First-principles data

compound  space group  method  D(E) averaged from about 0.2 eV below to about 0.2 eV above E_F [states/eV per atom]  ⟨v_F⟩ [10⁵ m/s]  orientationally averaged unscreened plasma frequency [eV]  Drude ħω_p (ab-plane component) [eV]  free-carrier plasma energy in the c direction [eV]  direction-averaged resistivity scaling figure of merit (ρ_0λ) [10⁻¹⁶ Ω m²]  experiment
Pd  R-3m  SG4  2.248  2.352  6.050  6.564  4.860  4.634  Pd (Fm-3m): plasma energy = 5.5 eV, plasma energy = 5.46 eV (Drude fit by eye to infrared optical constants), plasma energy = 6.5 eV (crystalline, Drude range up to 0.16 eV, damping 0.16 eV, optical)